DFT results

wurtzite GaP [P63mc], +2% biaxial strain in the (0001) plane
functional: GW (G0W0 from PBE)
calculated band-gap energy: 1.52 eV
expt.: GaP (wurtzite, P63mc): band gap = 2.13 eV (nanostructure, 4 K)